r2SCAN meta-GGA gives Ra2PbO4 [#62] a formation energy of -2.01 eV per atom.

r2SCAN meta-GGA gives Ca2SiB7 [#62] a formation energy of -0.46 eV per atom.

r2SCAN+rVV10 predicts that Tl3SbTeSe2 [#144] has a formation energy of -0.35 eV per atom.

r2SCAN+rVV10 predicts that InAlAs2 [#26] has a formation energy of -0.47 eV per atom.

DFT (PBE) predicts that TbCr2Si2 [I4/mmm] (no spin) has a formation energy of -0.41 eV per atom.

r2SCAN meta-GGA gives LaAuAs2 [#129] a formation energy of -0.91 eV per atom.

r2SCAN meta-GGA gives Ca3EuN2H2 [Pm] a formation energy of -0.94 eV per atom.

r2SCAN meta-GGA predicts that Li4GeO4 (lithium orthogermanate) [#63] has a formation energy of -2.15 eV per atom.

r2SCAN+rVV10 gives CaCuAs [#194] a formation energy of -0.93 eV per atom.

r2SCAN meta-GGA predicts that Mg4TlBi3 [P4/mmm] has a formation energy of -0.26 eV per atom.

r2SCAN meta-GGA predicts that GaAl3 [R-3m] has a formation energy of 0.05 eV per atom.

DFT (PBEsol) gives PaN2 [#164] a formation energy of -1.44 eV per atom.

r2SCAN meta-GGA predicts that Li5Mn2BiN2 [#63] has a formation energy of -0.39 eV per atom.

In the lab, LiCu2O2 (Pnma) shows a formation enthalpy of -555.8 kJ/mol, or -1.152 eV/atom (powder, 298 K, HCl solution calorimetry at room temperature). r2SCAN meta-GGA predicts that LiCu2O2 [#62] has a formation energy of -1.10 eV per atom.

r2SCAN meta-GGA gives Li4CrTiO6 [#5] a formation energy of -2.56 eV per atom.

r2SCAN meta-GGA gives V4WO13 [#25] a formation energy of -2.42 eV per atom.

r2SCAN+rVV10 predicts that Ho(OH)3 [R3] has a formation energy of -2.04 eV per atom.

r2SCAN meta-GGA predicts that EuLuSb [#139] has a formation energy of -0.98 eV per atom.

Experimentally, Ag2WO4 (phase not stated) has a formation enthalpy of -221.2 kcal/mol, or -1.37 eV/atom (298 K). DFT (PBEsol) predicts that Ag2WO4 (disilver tungstate) [#227] has a formation energy of -1.21 eV per atom.

r2SCAN meta-GGA gives Mn2RhAu2 [#139] a formation energy of -0.35 eV per atom.

In experiments on CuCl2 (C2/m), the formation enthalpy is -0.753 eV/atom (298 K). r2SCAN meta-GGA gives CuCl2 (copper dichloride) [#14] a formation energy of -0.67 eV per atom.

rev-vdW-DF2 predicts that matlockite-type calcium fluoride bromide has a formation energy of -3.13 eV per atom.

r2SCAN+D4 predicts that SbAsClF7 [P-1] has a formation energy of -2.18 eV per atom.

r2SCAN meta-GGA predicts that Na3TlCeO5 [#12] has a formation energy of -2.06 eV per atom.